Computed values

FePtNi2 (space group P2/m, #10), (010)-plane biaxial strain: +0.75% by MACE-MPA-0 (machine-learned potential) → ΔE vs. the undeformed cell 1.161 meV/atom, avg. in-plane stress (+ = tension) 1.920 GPa
CsTlBrF2 (space group Imm2, #44) by GGA-PBEsol → formation energy -2.1 eV/atom
WSeTe, ultrathin sheet by GGA-PBEsol → electron affinity (EA) 3.4 eV
InTe (space group Fm-3m, #225) by r2SCAN+D3(BJ) (remark: doubtful) → energy per atom referenced to the P63/mmc structure 49.47 meV/atom
RuCu9Al2 (space group P-3m1, #164), pressure: 5 GPa by DFT-LDA → calculated band gap E_g 0.0 eV
MgTiO3 (space group P4mm, #99) by GGA-PBEsol (remark: without LO-TO splitting) → highest optical phonon frequency at Γ 809 cm⁻¹ [measured: MgTiO3 (R-3): highest zone-centre phonon = 714 cm⁻¹ (powder, 293 K, Raman spectroscopy)]
WO2, ultrathin sheet by GGA-PBE → average in-plane Young's modulus Y_2D 234.1 N/m
SrPbTiSnO6 (space group P42/mmc, #131) by GGA-PBE → CBM effective mass 0.37 mₑ
Ga2O3 (space group R-3, #148), lattice parameters set to Al2O3 values by CHGNet 0.3.0 (machine-learned potential) → modulus of rigidity (Hill average) 85.14 GPa, modulus of elasticity (Hill average) 233.6 GPa, elastic tensor component C11 489.3 GPa, elastic tensor component C12 303.1 GPa, elastic tensor component C13 226.8 GPa, elastic tensor component C33 336.4 GPa [measured: unstrained Ga2O3 (C2/m): Young's modulus = 209.3 GPa (single crystal, resonant ultrasound spectroscopy); unstrained Ga2O3 (β, C2/m): shear modulus = 88 GPa (298 K, Voigt average of measured single-crystal stiffnesses)]
Pb2ZnSeTe2 (space group P3m1, #156), pressure: 1.5 GPa by r²SCAN → a-axis lattice constant 4.300 angstrom, lattice parameter c 10.96 angstrom, crystal density 7.699 g/cm^3, nearest-neighbor distance averaged over all atoms 2.889 angstrom, distance from lead to the closest atom in its first coordination shell 2.920 angstrom, maximum first-shell bond length around lead 3.454 angstrom
double perovskite Sr2MgWO6 (space group I4/m, #87), pressure: 10 GPa by HSE06@PBE → calculated band gap E_g 4.9 eV [measured: Sr2MgWO6 (I4/m) at ambient pressure: optical gap = 3.6 eV (onset of absorption, approximate)]
Au8WSSe6 (space group P3m1) by rVV10 → calculated band gap E_g 0.0 eV
LaGdV2O6 (space group P4/mmm, #123), pressure: 4 GPa by GGA-PBE (remark: not the ground state; doubtful) → N(E) within ~0.2 eV of E_F 0.873 states/eV per atom, spin polarisation in the vicinity of the Fermi level -40.00 %
Ni4AgZn5 (space group P4/mmm, #123), under uniaxial strain of +1.5% in the [110] direction by GGA-PBE → mean transverse strain ε_trans -0.586 %
MoSe2 (space group P-3m1) by HSE03 → calculated band gap E_g 0.0 eV [measured: MoSe2 (2H, P63/mmc): band gap = 1.16 eV (single crystal, 300 K, FTIR transmission)]
Mg7ZnSe6Te2 (space group Amm2, #38) by DFT-LDA → CBM effective mass 0.17 mₑ